Computed values

| formula | symmetry | system | experiment | method | remark | result |
|---|---|---|---|---|---|---|
| CoNiPt2 | P-6m2 | - | - | DFT-PBEsol | - | θD^el 343.0 K |
| RbSeO2F | P21/m, #11 | -0.8% isotropic strain within the (001) plane | - | DFT-HSE06 | - | calculated Eg 5.19 eV |
| zirconium palladium silicide Zr2PdSi2 | Immm, #71 | - | - | SevenNet-0 (machine-learned potential) | without LO-TO splitting | top zone-centre optical mode 425 1/cm |
| ZrHfSi2C4 | P3m1, #156 | - | - | DFT-HSE06 | - | calculated Eg 1.47 eV |
| Ti-Ni-Ag compound Ti4NiAg | P4/mmm, #123 | - | - | rev-vdW-DF2 | - | density of states N(E) averaged over approximately EF ± 0.2 eV 0.718 states/eV per atom |
| Rh-Zn-Pt-Bi compound Rh2ZnPtBi8 | I4/mmm, #139 | - | - | PET-OMat-S (machine-learned potential) | - | lowest optical phonon frequency at Γ (imaginary shown as negative) 36.67 1/cm |
| Co3Sb | Pm-3m | - | - | DFT-PBEsol | - | cell volume per atom 12.1 Å³/atom |
| Ti3MoSe6 | R-3 | on the lattice of Zr3MoSe6 | - | DFT-HSE06 | doubtful | magnetization M 0.00 μB per atom |
| La2Ti2O5Se2 | I4/mmm | on the lattice of La2Hf2O5Se2 | - | DFT-r2SCAN | - | onset of the high-absorption region (α ≥ 10/μm) 2.514 eV; reflectance at 589 nm 22.68 %; refractive index n (λ = 589 nm) 2.798; imaginary refractive index (589 nm) 0.225; refractive index n (λ = 193 nm) 1.873; imaginary refractive index (193 nm) 1.499 |
| AlGa6N2As5 | Cm, #8 | - | - | DFT-r2SCAN | - | cell volume per atom 18.9 Å³/atom |
| orthorhombic perovskite TiBaO3 | - | - | - | DFT-HSE06 | - | longest Ti bond length in the first coordination shell 2.229 angstrom |
| Pb5C2Ge3 | R3m | - | - | PET-OMAD-S (machine-learned potential) | - | lowest optical phonon frequency at Γ (imaginary shown as negative) 17.59 1/cm |
| BaRhO3 | P63/mmc | - | - | WC | - | density of states N(E) averaged over approximately EF ± 0.2 eV 0.555 states/eV per atom |
| AlMn2B2 MAB phase | - | +1% uniaxial strain parallel to [001] | unstrained AlMn2B2 (Cmmm): volume = 9.35 Å³/atom (diffraction) | CHGNet 0.3.0 (machine-learned potential) | - | cell volume per atom 9.3 Å³/atom |
| Gd-Pt-Hg-Ga compound Gd4PtHg2Ga | Pmmm, #47 | -0.75% uniaxial strain parallel to [010] | - | HISS | - | density of states N(E) averaged over approximately EF ± 0.2 eV 0.503 states/eV per atom; spin polarization near the Fermi level 23.80 %; largest local magnetic moment (spin contribution) 7.169 μ_B; ΔE vs. the undeformed cell 0.331 meV atom⁻¹; longitudinal stress in uniaxial tension (+) or compression (−) -0.452 GPa |
| chromium zirconium nitride CrZrN2 | C2/m, #12 | 120° spin spiral | - | WC | - | magnetization M 0.00 μB per atom |
| Ti-Nb-Fe-Ru compound Ti6Nb3FeRu2 | Cmmm, #65 | -3% uniaxial strain parallel to [100] | - | MACE-MPA-0 (machine-learned potential) | - | ΔE vs. the undeformed cell 4.087 meV atom⁻¹; longitudinal stress in uniaxial tension (+) or compression (−) -2.679 GPa |
| 1T-HfS2 | P-3m1, #164 | ε = +2% along [0001], all other strain components zero | - | DFT-r2SCAN | - | effective mass of electrons 0.60 m0 |
| Nb2WReS8 | Amm2 | - | - | rVV10 | - | calculated Eg 0.00 eV |
| Zr4PdPtNi2Si4 | Pm | - | - | DFT-HSE06 | - | calculated minimum vertical band gap 1.061 eV; reciprocal of the direction-averaged inverse hole effective mass 0.667 m0 |
| LaClAt2 | R3m, #160 | - | - | HSE06+D3 | - | cell volume per atom 40.0 Å³/atom |
| ruthenium tungsten oxide RuWO5 | C2/c, #15 | - | - | DFT-PBEsol | - | lowest optical phonon frequency at Γ (imaginary shown as negative) -153.3 1/cm |
| Ir-Ni-Cu-Al compound IrNi4CuAl4 | Cm, #8 | - | - | PET-OMat-S (machine-learned potential) | without LO-TO splitting | top zone-centre optical mode 386 1/cm |
| potassium zinc cobalt hydride KZnCoH6 | P312, #149 | cell parameters taken from RbZnCoH6 | - | DFT-r2SCAN | - | c33 45.56 GPa; c44 6.31 GPa; ν_VRH 0.286; longitudinal sound velocity vl (polycrystalline) 4.394 km/s; vt (polycrystal) 2.407 km/s; θD^el 355.7 K |